Comparing methods with experiment: volume

eldfellite-type NaV(SO4)2: calculated: r2SCAN+U 12.33 Å³/atom | expt.: 12.30 Å³/atom (293 K, diffraction)
ThSiO4 (P21/c): calculated: r2SCAN+rVV10 12.32 Å³/atom; DFT-HSE06 12.36 Å³/atom; DFT-r2SCAN 12.44 Å³/atom | expt.: 12.34 Å³/atom (100 K, diffraction); 12.38 Å³/atom (diffraction)
triclinic CeP5O14: calculated: r2SCAN+U 13.74 Å³/atom; DFT-r2SCAN 13.73 Å³/atom | expt.: 13.53 Å³/atom (diffraction)
CsK2Fe3(P2O7)2Cl (P-1): calculated: r2SCAN+U 14.96 Å³/atom | expt.: 14.91 Å³/atom (293 K, diffraction)
TbCuAs2 (P4/nmm): calculated: DFT-PBE 19.01 Å³/atom; SevenNet-l3i5 (machine-learned potential) 18.96 Å³/atom; DFT-r2SCAN 18.71 Å³/atom; DFT-PBEsol 17.92 Å³/atom | expt.: 18.83 Å³/atom (293 K, diffraction)
BaMn3(PO4)3 (Imma): calculated: DFT-r2SCAN 12.82 Å³/atom; r2SCAN+U 12.9 Å³/atom | expt.: 12.76 Å³/atom (296 K, diffraction)
C2H8AgClN2O4 (P21/c): calculated: r2SCAN+rVV10 9.05 Å³/atom | expt.: 9.78 Å³/atom (293 K, diffraction)
NdOBr (P4/nmm): calculated: rev-vdW-DF2 20.02 Å³/atom; r2SCAN+rVV10 20.4 Å³/atom; DFT-PBEsol 19.66 Å³/atom; DFT-r2SCAN 21.98 Å³/atom; r2SCAN+D4 20.92 Å³/atom | expt.: 20.49 Å³/atom (diffraction)
C4H10N3O5P (P-1): calculated: r2SCAN+rVV10 9.13 Å³/atom | expt.: 9.71 Å³/atom (293 K, diffraction)
Ag2HgO2 (P43212): calculated: r2SCAN+rVV10 15.66 Å³/atom; DFT-PBE 17.3 Å³/atom; HSEsol 15.89 Å³/atom; DFT-HSE06 17.29 Å³/atom; DFT-r2SCAN 16.2 Å³/atom | expt.: 16.05 Å³/atom (diffraction)
Pb3O4 (P42/mbc): calculated: r2SCAN+rVV10 18.3 Å³/atom; PBE0 18.85 Å³/atom; DFT-PBE 19.78 Å³/atom; DFT-HSE06 18.88 Å³/atom; r2SCAN+D3 18.42 Å³/atom; DFT (LDA) 17.84 Å³/atom; DFT-PBEsol 18.56 Å³/atom; DFT-r2SCAN 18.77 Å³/atom | expt.: 18.20 Å³/atom (293 K, diffraction)
C4H4N8 (P21/c): calculated: DFT-r2SCAN 10.5 Å³/atom; rVV10 10.15 Å³/atom; r2SCAN+D4 10.21 Å³/atom; r2SCAN+rVV10 9.82 Å³/atom; PET-MAD-S 1.6+D3(BJ) (machine-learned potential) 10.07 Å³/atom; HSE06+D3 10.49 Å³/atom; r2SCAN+D3(BJ) 10.15 Å³/atom | expt.: 10.52 Å³/atom (293 K, diffraction); 10.39 Å³/atom (93 K, diffraction)
A15 Nb3Os (Pm-3n): calculated: PET-OMAD-S (machine-learned potential) 16.75 Å³/atom; SevenNet-l3i5 (machine-learned potential) 17.36 Å³/atom; DFT-PBE 17.18 Å³/atom; DFT (LDA) 16.39 Å³/atom; DFT-r2SCAN 17.04 Å³/atom; revPBE 17.32 Å³/atom; DFT-PBEsol 16.68 Å³/atom; PET-OMat-S (machine-learned potential) 17.38 Å³/atom | expt.: 16.93 Å³/atom (diffraction); 16.79 Å³/atom (diffraction)
C14H6Br2O2 (P-1): calculated: r2SCAN+D3(BJ) 11.53 Å³/atom; HSE06+D3(BJ) 11.68 Å³/atom; rVV10 11.47 Å³/atom; r2SCAN+rVV10 11.36 Å³/atom; PET-OMat-S+D3(BJ) (machine-learned potential) 11.62 Å³/atom | expt.: 11.91 Å³/atom (100 K, diffraction)
NaYbSe2 (R-3m): calculated: PET-OMat-S (machine-learned potential) 25.23 Å³/atom; DFT-PBE 25.19 Å³/atom; r2SCAN+rVV10 24.57 Å³/atom; DFT-r2SCAN 24.53 Å³/atom; DFT-PBEsol 24.12 Å³/atom | expt.: 24.67 Å³/atom (298 K, diffraction)
C5H6MnN8 (Fdd2): calculated: r2SCAN+rVV10 10.67 Å³/atom | expt.: 11.26 Å³/atom (103 K, diffraction)